NbAlBa4O8 in Cmmm by HSE -> calculated band gap E_g 4.1 eV
TiSc2N2 in P-3m1 by phonons alone in r²SCAN, at 300 K -> electronic mean free path ℓ at T = 300 K calculated with r²SCAN 9.5 nm
HfAl6Sr7O18 in R-3 by r²SCAN -> compression modulus 90 GPa
GaZn2Nb in P4/mmm by GGA-PBEsol -> line resistivity at 8 nm linewidth and 300 K (square cross-section) 26.7 μΩ-cm
NbTaN2 in P-6m2 by G0W0 from r²SCAN -> inelastic lifetime τ of 2 eV electrons in the G0W0 approximation 24.0 fs, electron IMFP at 2 eV (G0W0) 15.0 nm, electron IMFP at 5 eV (G0W0) 1.5 nm, hot-hole lifetime at 2 eV (G0W0) 14.6 fs, hole λ_inel (2 eV, G₀W₀) 7.1 nm
FeBaO3 in P6_3/mmc by r²SCAN -> magnetization M 0.0 μB per atom [experiment: FeBaO3 (cubic perovskite, Pm-3m): saturation moment per atom 0.7 μB (powder, in a saturating field, magnetisation)]
AlGaAu2O4 in P-3m1, carriers: holes by PBEsol, with HSE06's band energies -> hole mobility along the highest-mobility axis (full matrix elements) 170 cm²/(V s), in-plane hole mobility (ab plane of a tetragonal, trigonal or hexagonal crystal) 170 cm²/(V s), hole mobility parallel to the c axis of a uniaxial crystal 18 cm²/(V s), μ_W for holes 770 cm²/(V s), hole transport lifetime τ_tr 44 fs, thermopower magnitude at a hole density of 10¹⁸ cm⁻³ from the same model 580 μV/K
InAgCaSrAs2H2 in Pmna by r²SCAN -> V/N 20 Å3/atom
OsZrSb in F-43m by r²SCAN, with independent particles -> k_film(365 nm) 2.14, film RI at 365 nm 3.65
MgLa2O4 in P4_2/ncm, (110) slab by r²SCAN -> surface energy γ 1.2 J/m2
cuprite (Cu2O) by r²SCAN+rVV10 -> shear modulus 6 GPa, elastic modulus 18 GPa [experiment: shear modulus 10.3 GPa (single crystal, ultrasonic), Young's modulus 30.12 GPa (cuprite, 293 K)]
CdPbTe2 in P-42_1m by r²SCAN+rVV10 -> calculated band gap E_g 0.4 eV
ZnInAl2As3Se in Pm by HSE -> calculated band gap E_g 1.8 eV
DyGaSn in Cmcm, (001) surface by r²SCAN -> vacuum work function 4.0 eV
InSc4Se6 in Cmcm by r²SCAN -> V/N 24 Å3/atom
LiNi3O4 in Pm-3m by r²SCAN -> maximum local magnetic moment 1.43 Bohr magnetons, volume magnetization μ_0M 0.00 T, abs(P(E_F)) 0.00 %, energy change from FM to the most stable non-FM ordering -25 meV per magnetic atom